GW (G₀W₀@PBEsol) gives cubic lithium zinc nitride (LiZnN) in F-43m (pressurized to 15 GPa) a computed smallest direct gap of 2.170 eV. Measurements on LiZnN (F-43m) at ambient pressure find a band gap of 1.91 eV (at an unstated temperature).
HSE06@PBE predicts that rock-salt BaO in Fm-3m (at 6 GPa) has a computed smallest direct gap of 3.050 eV. Experiment gives BaO (NaCl type, Fm-3m) at ambient pressure a smallest direct gap of 3.98 eV (single crystal, 2 K, direct gap at X point).
PBE0@PBE predicts that CsNbF6 in R-3 has a computed smallest direct gap of 9.094 eV.
PBE0 gives trigonal ordered Ga0.25Al0.75N in P3m1 a computed smallest direct gap of 5.431 eV. When Ga0.25Al0.75N (alloy, wurtzite, P63mc) is measured, the band gap is 5.25 eV (film, 300 K, deep-UV photoluminescence).